Calculated properties

formula & space group & system & experiment & theory & remark & result \\
\hline
YRh₄Ga₆ & P-6m2, No. 187 & Pd(Rh) center (9-fold site), substitution level 1/12 & - & HSE06 & - & substitution energy 0.12 eV \\
Hf3ZrSe7Te & P3m1 & - & - & mBEEF & - & D(E) averaged from about 0.4 eV below to about 0.4 eV above EF 0.163 states/eV per atom \\
Y₃Al & Pm-3m, No. 221 & - & - & PET-MAD-S 1.6 (machine-learned potential) & - & average volume per atom 27.3 Å3/atom \\
MoTe2 & P-6m2 & sheet, 2 layers & - & LAK & doubtful & effective mass of electrons 0.55 m_0 \\
AsS₂ & C2, No. 5 & freestanding sheet, number of layers: 3 & - & optB86b-vdW & - & CBM depth below vacuum 3.80 eV \\
Ti4ZnN2 & Cmcm & neutral Zn vacancy, 42-atom cell & - & r2SCAN & - & average outward displacement of the defect's nearest neighbors -0.090 Å; maximum host-atom displacement 0.142 Å \\
Sr₂Rh₃Zn & R-3m, No. 166 & neutral V(Zn) center, simulation box of 24 atoms & - & TM & - & D(E) averaged from about 0.4 eV below to about 0.4 eV above EF 1.010 states/eV per atom \\
TlGeSbBr₆ & P312, No. 149 & - & - & LC-ωPBE & - & theoretical largest gap near EF 7.450 eV; theoretical energy gap between occupied and unoccupied states 7.450 eV \\
Ca4La & R-3m & neutral Ca vacancy (next to 9 Ca and 3 La), 35-atom cell, Ca-rich & - & r2SCAN & - & formation energy E_f 1.25 eV \\
CdGa₂O₄ (cadmium gallate) & P-42m, No. 111 & Si(Ga) center, substitution level 1/8 & undoped CdGa2O4 (Fd-3m): band gap 3.5 eV (powder, diffuse reflectance) & r2SCAN & - & theoretical largest gap near EF 1.993 eV; theoretical energy gap between occupied and unoccupied states 0.000 eV \\
Ba₃SrCa₂Pd₃Ag₃ & C2, No. 5 & - & - & r2SCAN & - & enthalpy of formation -0.43 eV atom⁻¹ \\
bcc hafnium & - & - & - & HSE06 & - & D(E) averaged from about 0.4 eV below to about 0.4 eV above EF 1.652 states/eV per atom; elastic stiffness c11 13.04 GPa; elastic stiffness c12 135.4 GPa; elastic stiffness c44 54.19 GPa \\
MnAl & Pmma & (100) surface, 21.3 Å film & - & PBEsol & - & theoretical bandgap 0.00 eV \\
NaBa₂RuO₆ & - & (110) slab, approximately 12 Å thick, with N on the outermost O sites & - & HSE06 & doubtful & theoretical minimum vertical band gap 0.846 eV \\
Cd₂P₂O₇ (cadmium pyrophosphate) & P-1, No. 2 & neutral V(P) center (site 2 of 2), simulation box of 44 atoms & - & DD-RSH-CAM & - & theoretical largest gap near EF 6.299 eV; theoretical energy gap between occupied and unoccupied states 6.299 eV; total spin moment ms of the cell 3 Bohr magnetons; largest on-site spin moment 0.918 Bohr magnetons \\
VSn₂Pt₂Se₁₀ & P-3m1, No. 164 & neutral native vanadium interstitial, simulation box of 45 atoms & - & PBEsol+DMFT & - & largest long-lived d-shell local moment in the paramagnetic state 2.408 Bohr magnetons; max. instantaneous d moment 2.726 Bohr magnetons \\
(100) RhCo₈ surface & I4/mmm, No. 139 & 14.9 Å slab & - & SevenNet-0 (machine-learned potential) & - & surface energy σ 2.45 J/m2 \\
(001) CoNiSi surface & Pnma, No. 62 & 3.5 Å slab & - & r2SCAN & doubtful & surface energy σ 2.16 J/m2 \\
BaPdO₃ & P6₃mc, No. 186 & - & - & mBEEF & - & effective mass of electrons 1.84 m_0 \\
SrIr2Si2 & I4/mmm & neutral Ir-on-Si antisite, 45-atom cell & - & PBEsol & - & D(E) averaged from about 0.4 eV below to about 0.4 eV above EF 0.371 states/eV per atom \\
In5AlN3P3 & P3m1 & neutral In-on-P antisite (site 3 of 3), 36-atom cell, from the pure elements & - & HSE06 & doubtful: it includes the strain energy of another functional's geometry & formation energy E_f 4.16 eV \\
(101) PtIn₂ surface & I4/mcm, No. 140 & 10.6 Å slab & - & r2SCAN & doubtful & D(E) averaged from about 0.2 eV below to about 0.2 eV above EF 0.444 states/eV per atom \\
Sr₂NiPoO₆ & C2/m, No. 12 & S(O) center (5-fold site), substitution level 1/18 & - & r²SCAN+rVV10 & - & substitution energy 2.83 eV \\
Ca₂YZn₃ & - & (110) slab, slab thickness of about 8 Å & - & r2SCAN & - & work function φ 3.31 eV \\
Gd2ZnO4 & C2/m & Ag substituting for Zn, 1 in 4 & - & r2SCAN & - & substitution energy 3.18 eV \\
FrGaSSe & P-1 & - & - & HSE06 & - & theoretical bandgap 3.55 eV \\
layered perovskite distrontium ruthenate & I4/mmm, No. 139 & As(O) center (next to 1 Ru), substitution level 1/20 & - & r2SCAN & - & cell length a 3.878 Å; length of lattice vector c 13.14 Å; ⟨dNN⟩ at the dopant site 2.337 Å; lattice volume change on a per-atom basis 4.125 % \\
β-Ti3Au & Pm-3n & - & - & BEEF-vdW & - & D(E) averaged from about 0.4 eV below to about 0.4 eV above EF 1.192 states/eV per atom \\
(100) Cs₂AgCuBr₆ surface & I4/mmm, No. 139 & 11.1 Å slab & - & HSE06 & - & CBM depth below vacuum 5.73 eV \\
La₈GeP₃Te₄ & R-3m, No. 166 & Br(Te) center (site 1 of 2), substitution level 1/8 & - & r2SCAN & - & substitution energy 0.06 eV \\
(001) Sr₃SeTe₂ surface & Immm, No. 71 & 13.8 Å slab & - & HSE06 & - & CBM depth below vacuum 2.53 eV \\
LaY3Au4Ge4 & C2/m & - & - & PET-OMAD-S (machine-learned potential) & - & average volume per atom 21.3 Å3/atom \\